Simulation summary

(010) Ge3SSeTe surface (Cm), film thickness 5.9 Å
functional: PBEsol
mean nearest-neighbour (NN) spacing: 2.485 angstrom
separation of the film's two opposite outermost atomic planes: 4.129 angstrom
minimum atomic pair distance r_min: 2.223 angstrom

Ti2Mo6CN3 (C2), P_N defect (next to 6 Mo), site fraction 1/9
functional: PBEsol
N(E) within ~0.4 eV of EF: 0.513 states/eV per atom

tantalum iron phosphide (TaFeP) (Pnma)
functional: PET-OMat-S (machine-learned potential)
atomic volume: 12.7 Å^3/atom

La2CoGe2 (C2/m)
functional: PET-OMat-S (machine-learned potential)
compression modulus: 68 GPa

HgGaTeI (P3m1)
functional: PET-OMat-S+D3(BJ) (machine-learned potential)
stiffness matrix element C44: 9.36 GPa
ν (Hill average): 0.263

ordered Rb2Te0.5S0.5Se2 (Cm)
functional: HSE06
enthalpy of formation: -0.88 eV per atom

OsHCl6 (C2/m)
functional: r²SCAN+D3(BJ)
max. atomic spin moment ms: 1.966 Bohr magnetons

PdN2O6, sheet
functional: PBEsol+SOC
calculated maximum gap around the Fermi energy: 1.499 eV
calculated HOMO-LUMO energy gap ΔEHL: 1.499 eV

Y2Fe2CSi2 (C2/m)
functional: PET-OMat-S (machine-learned potential)
enthalpy of formation: -0.72 eV per atom

platinum germanide (Pt5Ge2) (C2/c), (110) slab, film thickness 9.9 Å
functional: r²SCAN
surface energy per unit area: 1.72 J m⁻²

HfTi3N (Amm2)
functional: r²SCAN
atomic volume: 15.6 Å^3/atom

barium acetylide (C2/c)
functional: HSE06
lattice constant a: 7.567 angstrom
b: 4.765 angstrom
unit cell dimension c: 8.192 angstrom
crystal density: 3.837 g/cm³
mean nearest-neighbour (NN) spacing: 1.819 angstrom
conventional unit-cell parameter β: 109.0 deg
experimental value: BaC2 (tetragonal, I4/mmm): density 3.895 g/cm³ (X-ray)

yttrium germanide (Y2Ge3) (Immm), neutral V_Ge defect (9-fold site), 25 atoms per supercell
functional: HSE06
N(E) within ~0.4 eV of EF: 0.296 states/eV per atom

La6Au3Cd2Cu10Sn9 (C2), close pair
functional: PBEsol
remark: doubtful
binding energy Eb of the defect pair (negative for attraction): -0.173 eV

(101) intermetallic Ru2PtGa3 surface (P4/mmm), film thickness 8.6 Å
functional: PET-OMAD-S (machine-learned potential)
surface energy per unit area: 2.07 J m⁻²

YAgTeS (Cmm2)
functional: LDA
enthalpy of formation: -1.20 eV per atom

strontium zinc fluoride (SrZnF5) (C2/c)
functional: rev-vdW-DF2
remark: doubtful: the average over energy may be far from the value at the Fermi level itself, and can even change the other way
N(E) within ~0.4 eV of EF: 0.695 states/eV per atom

TaTi2Nb12 (I4/m)
functional: r²SCAN
calculated Eg: 0.00 eV

YSI, sheet
functional: SCAN+rVV10
EA: 3.70 eV

AgNCO (Cmcm), Li_Ag defect, site fraction 1/8
functional: M05-2X
calculated maximum gap around the Fermi energy: 6.777 eV
calculated HOMO-LUMO energy gap ΔEHL: 6.777 eV
experimental value: undoped AgNCO (Cmcm): optical gap 4.0 eV (optical)

Mg4BiSbP2O12 (Amm2)
functional: r²SCAN
mixing energy relative to Mg2BiPO6 and Mg2SbPO6 in the Cmcm structure: -2.077 meV/atom

InGa5P3As3 (Pmm2), Si_As defect (site 1 of 2), site fraction 1/6
functional: HSE06
energy of substitution: 1.95 eV

barium silver fluoride (BaAgF6) (R-3m), (11-20) slab, film thickness 3.8 Å
functional: PBEsol
surface energy per unit area: 0.17 J m⁻²

B2 NiMn (Pm-3m), Al substituting for Mn, 1 in 16
functional: r²SCAN
N(E) within ~0.4 eV of EF: 0.493 states/eV per atom
spin polarization ratio near the Fermi energy: -38.35 %
cell spin magnetic moment: 72.14 Bohr magnetons
max. atomic spin moment ms: 3.871 Bohr magnetons

α-cadmium diphosphide, Br_P defect (site 2 of 2), site fraction 1/16
functional: r²SCAN
energy of substitution: 0.26 eV

Pt8Sn (I4/mmm), (001) surface, 4.0 Å film
functional: r²SCAN+SOC
remark: doubtful: it includes the strain energy of another functional's geometry
surface energy per unit area: 1.80 J m⁻²

ruthenium aluminum boride (Ru4Al3B2) (P4/mmm), neutral V_Al defect (next to 2 Al, 4 B and 8 Ru), 36 atoms per supercell
functional: r²SCAN
average outward relaxation of the first-neighbor shell around the defect: -0.036 angstrom
maximum change in position of a host atom: 0.098 angstrom

nickel zinc nitride (Ni6Zn2N) (Fm-3m), (111) slab, film thickness 16.6 Å
functional: r²SCAN+rVV10
N(E) within ~0.2 eV of EF: 0.498 states/eV per atom

intermetallic CoNi2Zn (P4/mmm)
functional: r²SCAN
atomic volume: 11.1 Å^3/atom

barium copper oxide (Ba2Cu2O3), film, in (100) orientation,, around 13 Å in thickness, indices relative to the ordered structure's axes, outermost Ba exchanged for Sr
functional: HSE06
ionization potential (IP): 4.88 eV

yttrium bismuth telluride (Y4BiTe3) (I4/mmm), (100) slab, film thickness 9.2 Å
functional: r²SCAN
mean nearest-neighbour (NN) spacing: 3.005 angstrom
separation of the film's two opposite outermost atomic planes: 6.783 angstrom
minimum atomic pair distance r_min: 2.899 angstrom

potassium barium antimonide (KBaSb) (P31m), neutral Ba_i defect, 27-atom supercell, elemental reference states
functional: PBEsol
remark: doubtful
formation energy: 1.49 eV